Simulation summary

Calculations on zinc-blende CdS in F-43m (-2% uniaxial strain along [110]) with PET-OMAD-S (machine-learned potential) yield a cell volume per atom of 25 Å3/atom. When unstrained CdS (F-43m) is measured, the volume is 24.81 Å³/atom (diffraction).
With revTPSS, we obtain for MgTi2Sn in P4/mmm (cell parameters taken from MgSc2Sn) a spin polarisation of the electronic states near the Fermi level of -13.14 %.
Calculations on Ga2AlP2Sb in I-4m2 with SCAN yield a harmonic mean of the directional hole effective masses of 0.184 m_0.
Calculations on Cs2TlCl3 in Immm ((001)-plane biaxial strain: +1.5%) with r²SCAN yield a lowest Γ-point phonon frequency excluding acoustic modes (imaginary reported as negative) of -53.83 1/cm.